ordered B2Se1.5S1.5 (space group P-62c)
functional: DFT-HSE06
calculated smallest direct gap: 2.95 eV

CoPSe (space group Pbca)
functional: r2SCAN+rVV10
calculated smallest direct gap: 1.17 eV

ordered Ga0.25Al0.75N (space group P3m1)
functional: DFT-HSE06
calculated smallest direct gap: 4.70 eV
bandgap calculated with spin–orbit coupling (SOC): 4.69 eV
observed: Ga0.25Al0.75N (alloy, wurtzite, P63mc): band gap 5.25 eV (film, 300 K, deep-UV photoluminescence)

F8NaO4Rb4VW (space group Cm)
functional: DFT-HSE06
calculated smallest direct gap: 4.68 eV
bandgap calculated with spin–orbit coupling (SOC): 4.60 eV

PbSb2O6-type strontium metaantimonate (space group P-31m)
functional: DFT-r2SCAN
calculated smallest direct gap: 4.03 eV

NaAlSnP2 (space group R3m)
functional: DFT-HSE06
calculated smallest direct gap: 2.21 eV

ordered Hf0.5Ti0.5O2 (space group P-1)
functional: DFT-HSE06
calculated smallest direct gap: 5.05 eV

calcium hexafluorophosphate (Ca(PF6)2) (space group P-4m2)
functional: DFT-HSE06
calculated smallest direct gap: 10.37 eV

sulvanite Cu3NbTe4 (space group P-43m)
functional: DFT-HSE06
calculated smallest direct gap: 2.03 eV

Li17In21O40 (space group P1)
functional: DFT-HSE06
calculated smallest direct gap: 3.34 eV
bandgap calculated with spin–orbit coupling (SOC): 3.15 eV

F4O2Rb2Te (space group I4/mmm)
functional: DFT-HSE06
calculated smallest direct gap: 5.31 eV
bandgap calculated with spin–orbit coupling (SOC): 5.31 eV

Bi7O18Ta3 (space group P1)
functional: DFT-HSE06
calculated smallest direct gap: 3.88 eV
bandgap calculated with spin–orbit coupling (SOC): 3.32 eV

ordered BeSe0.5S0.5 (space group P3m1)
functional: DFT-HSE06
calculated smallest direct gap: 5.13 eV
calculated density: 3.42 g/cm^3
energy above the lowest-energy combination of other phases: 26 meV atom⁻¹

Be2CN4Si3 (space group Cmc2_1)
functional: DFT-HSE06
calculated smallest direct gap: 5.20 eV
calculated density: 3.26 g/cm^3
energy above the lowest-energy combination of other phases: 37 meV atom⁻¹

rhombohedral molybdenum disulfide
functional: HSE06+D3
calculated smallest direct gap: 2.35 eV
bandgap calculated with spin–orbit coupling (SOC): 1.21 eV
calculated density: 5.34 g/cm^3
energy above the lowest-energy combination of other phases: -259 meV atom⁻¹
observed: density 5.0098 g/cm³ (3R, single crystal)

KN2Ta (space group Pbca)
functional: DFT-HSE06
calculated smallest direct gap: 3.75 eV
bandgap calculated with spin–orbit coupling (SOC): 3.71 eV
observed: band gap 2.5 eV (powder, diffuse reflectance)

ordered Hf0.5Zr0.5O2 (space group P2_1)
functional: DFT-HSE06
calculated smallest direct gap: 5.41 eV
bandgap calculated with spin–orbit coupling (SOC): 5.34 eV

Al5Si4C4N5 (space group Cmc21)
functional: DFT-HSE06
calculated smallest direct gap: 3.93 eV

C2MgN4Zn (space group I2_12_12_1)
functional: DFT-HSE06
calculated smallest direct gap: 5.33 eV

stannite Cu2SiTe4Zn (space group I-42m)
functional: DFT-HSE06
calculated smallest direct gap: 1.17 eV
bandgap calculated with spin–orbit coupling (SOC): 0.89 eV
calculated density: 5.64 g/cm^3
energy above the lowest-energy combination of other phases: -7 meV atom⁻¹
observed: band gap 1.47 eV (tetragonal), band gap 1.47 eV (stannite, 300 K, direct), density 5.77 g/cm³ (stannite, 300 K, X-ray)

B-type promethium oxide
functional: DFT-HSE06
remark: 4f levels left out
calculated smallest direct gap: 5.33 eV

Na2Zn2Al7P9 (space group P3m1)
functional: DFT-HSE06
calculated smallest direct gap: 1.78 eV

AgO12P2TlV2 (space group P-1)
functional: DFT-HSE06
calculated smallest direct gap: 2.38 eV
calculated density: 4.18 g/cm^3
energy above the lowest-energy combination of other phases: 27 meV atom⁻¹

thallium gallium telluride (TlGaTe2) (space group C2/c)
functional: DFT-HSE06
calculated smallest direct gap: 1.41 eV
calculated density: 6.12 g/cm^3
energy above the lowest-energy combination of other phases: 12 meV atom⁻¹